Simulation summary

Q: What does r²SCAN+rVV10 give for UTi3S8 in C2/m?
A: The density of states at the Fermi energy including spin-orbit interaction is 0.54 per eV per atom.

Task: estimate the r²SCAN shifted to the HSE06 gap result for monoclinic Sr10Cu5WMo4O30 in C2/m.
Answer: refractive index along the b axis at 589 nm 2.14, principal refractive index at 589 nm (axis inclined 35° to c) 2.39 and refractive index at 589 nm for light polarized at 46° to a 2.41

Task: estimate the DFT-r2SCAN result for orthorhombic GdAl in Cmcm.
Answer: atomic volume 23.9 Å^3/atom

Task: estimate the DFT-r2SCAN result for monoclinic Er2MoO6 in C2/c.
Answer: mean atoms-in-molecules (AIM) basin volume for Er 12.3 Å³, mean atoms-in-molecules (AIM) basin volume for Mo 9.3 Å³ and mean atoms-in-molecules (AIM) basin volume for O 12.9 Å³

Q: What does DFT-r2SCAN give for monoclinic PtAu3In2 in C2/m?
A: The reflectance at a wavelength of 450 nm is 62 %, the reflectance at a wavelength of 550 nm is 70 %, the reflectance at a wavelength of 633 nm is 77 % and the reflectance at a wavelength of 650 nm is 77 %.

Q: What does DFT-r2SCAN give for tetragonal LaAg2Zn4 in I4/mmm?
A: The Re(ε) at 633 nm is -5.4 and the imaginary part of the dielectric function at 633 nm is 28.

Q: What does DFT-r2SCAN give for orthorhombic SrAgZn2In in Imm2?
A: The EFG Vzz (In) is -6.08 ×10²¹ V/m², the EFG asymmetry (In) is 0.47, the In NQCC (absolute value) is 113 MHz and the highest nuclear quadrupole resonance frequency of indium is 18.6 MHz.

Q: What does r²SCAN+rVV10 give for FrBeCl3 in C2/m?
A: The b-axis hole mass mh,b is 3.6 m_e, the hole effective mass at 6 degrees from the direction perpendicular to the ab plane is 7.5 m_e and the mh* (6° from a) is 33 m_e.

When C4H3CuI2N2 (P212121) is measured, the volume is 16.93 Å³/atom (293 K, diffraction).
Task: estimate the r²SCAN+rVV10 result for orthorhombic C4H3CuI2N2 in P2_12_12_1.
Answer: atomic volume 16.0 Å^3/atom

Q: What does r²SCAN+rVV10 give for monoclinic Ba2GaSiP in P2_1/m?
A: The EFG Vzz (Ga) is 13.1 ×10²¹ V/m², the EFG asymmetry (Ga) is 0.20, the Ga NQCC (absolute value) is 54.2 MHz, the highest nuclear quadrupole resonance frequency of gallium is 27.3 MHz, the EFG Vzz (Si) is 1.24 ×10²¹ V/m² and the EFG asymmetry (Si) is 0.92.

Q: What does DFT-r2SCAN give for tetragonal Ac2HfN2Se2 in I4/mmm?
A: The conduction-band density-of-states effective mass is 0.92 m_e, the 300 K effective density of conduction-band states NC is 2.2e+19 per cm³, the energy difference between the first and second conduction bands is 0.00 eV, the hole effective mass mh* is 0.50 m_e, the hole density-of-states effective mass is 0.97 m_e and the 300 K effective density of valence-band states NV is 2.4e+19 per cm³.

Task: estimate the DFT-r2SCAN result for Sr(OH)At in Pnma.
Answer: atomic volume 23.7 Å^3/atom